Computed values

MnCaN2 (space group R-3m) / PBE / net magnetization 0.00 μ_B/atom
YAuTl (space group P-62m) / r2SCAN / mass per unit volume 11.62 g/cm3 / decomposition energy ΔEd (compound minus competing phases) 13 meV atom⁻¹ / cohesive energy 3.88 eV/atom / total density of states (TDOS) at EF 0.33 per eV per atom
MnPbO3 (space group P6_3/mmc) / PBE / volume per atom 12.2 A^3/atom
CrCoY2O6 (space group P2_1/c) / r2SCAN / calculated band gap 1.43 eV
CrCsCl3 (space group Pm-3m) / PBE / largest site-resolved magnetic moment 3.53 μ_B / magnetization 0.36 T / magnitude of the spin polarisation of the Fermi-level density of states 100 % / energetic preference for ferromagnetism over the lowest-lying alternative ordering 38 meV per magnetic atom [lab value: CrCsCl3 (phase not stated): ordered moment = 3.2 μB (for Cr, neutron diffraction)]
Al9Ga4Co13Mn6 (space group R-3m) / r2SCAN / enthalpy of formation -0.31 eV/atom
Ca2Si (space group Fm-3m), compare: structure / PBEsol / V0 (PBEsol) 29.73 A^3/atom / energy of formation ΔEf (GGA-PBEsol) -0.457 eV/atom [lab value: Ca2Si (Pnma): formation enthalpy = -168 kJ/mol (powder, 298 K, Knudsen effusion mass spectrometry and microbalance)]
Eu2AtF3 (space group P-3m1) / r2SCAN+rVV10 / largest site-resolved magnetic moment 6.75 μ_B / magnetization 1.36 T / energetic preference for ferromagnetism over the lowest-lying alternative ordering 1 meV per magnetic atom
AlAuK2As2 (space group Ibam) / HSE06 / calculated band gap 0.87 eV
NbFeO4 (space group C2/m) / PBE / calculated min. direct gap 0.96 eV [lab value: NbFeO4 (alloy, Pbcn): band gap = 2.08 eV (photoelectrochemical spectral response)]
SrTaO2N (space group P4/mbm) / PBE / net magnetization 0.00 μ_B/atom
InBa3O (space group Pm-3m) / r2SCAN+rVV10 / enthalpy of formation -1.44 eV/atom
Os3LuB2 (space group P6/mmm) / r2SCAN / modulus of elasticity in shear 137.9 GPa / Young's modulus of elasticity 355 GPa
Mn5Rb2S6 (space group Cm) / r2SCAN / enthalpy of formation -1.20 eV/atom
CrTlSe2 (space group R3m) / HSE06 / enthalpy of formation -0.72 eV/atom
AgCsF5 (space group P2_1) / r2SCAN / mass per unit volume 4.36 g/cm3 / cohesive energy 2.81 eV/atom